DFT results

crystal  symmetry  case  theory  remark  theoretical minimum direct band gap [eV]  experiment
LiGaSeS  I2_12_12_1, #24  -  GW (G₀W₀@HSE06)  -  4.476  -
GaAl5P6  C222  -  M08-HX  -  4.149  -
gamma-P3N5  Imm2  -  GLLB-SC  -  5.588  -
Th2N2Se  P-3m1  +2% uniaxial strain along [1-100], other dimensions held  HSE06 hybrid DFT  -  2.439  -
AcCuOTe  P4/nmm, #129  +1% biaxial strain in the (001) plane  DD-RSH-CAM  -  2.644  -
K2PBr5  C2, #5  -  HSEsol  -  2.895  -
GeSb2STe3  R3m, #160  -  mBEEF  -  0.289  -
HfO2  Pmn2_1, #31  +2.25% shear strain between [100] and [010]  DFT (PBEsol)  doubtful: the k-points may have missed a band edge, or a crossing of bands  3.989  unstrained HfO2 (monoclinic, P21/c): smallest direct gap 5.61 eV (powder, 300 K, diffuse reflectance)